RPBE gives molybdenum borocarbide (space group Cmcm) a lattice constant a of 3.119 angstrom, a b of 17.555 angstrom and a unit cell dimension c of 3.082 angstrom.
optB86b-vdW gives KLuW2O8 (space group C2/c) a lattice constant a of 10.632 angstrom, a b of 10.261 angstrom, a unit cell dimension c of 7.488 angstrom and a lattice angle β of 130.71 deg. In the lab, KLuW2O8 (C2/c) shows a = 10.576, b = 10.214, c = 7.487 Å (single crystal, single-crystal X-ray diffraction, on the paper's own axes).
PBE gives chromium germanium carbide MAX phase (space group P6_3/mmc) a lattice constant a of 2.947 angstrom and a unit cell dimension c of 12.004 angstrom. As measured, it has a = 2.95 Å (powder, X-ray diffraction).
r2SCAN+D3 gives Eu9MgB20O41S2 (space group P6_3/m) a lattice constant a of 8.245 angstrom and a unit cell dimension c of 24.943 angstrom.
vdW-DF3-opt2 predicts that HoNiSb (space group F-43m) has a lattice constant a of 6.279 angstrom. Measurements on it find a = 6.262 Å (MgAgAs type (half-Heusler)).
rev-vdW-DF2 gives silver indium telluride (space group I-42d) a lattice constant a of 6.511 angstrom and a unit cell dimension c of 12.895 angstrom. In experiments on it, a = 6.42, c = 12.59 Å (chalcopyrite, 298 K).
B3LYP gives antifluorite lithium telluride (space group Fm-3m) a lattice constant a of 6.560 angstrom. Experimentally, Li2Te (Fm-3m) has a = 6.504 Å (antifluorite).
HSEsol gives hafnium silicide (Hf3Si2) (space group P4/mbm) a lattice constant a of 6.961 angstrom and a unit cell dimension c of 3.651 angstrom. When it is measured, a = 6.982 Å (powder, Debye-Scherrer X-ray diffraction).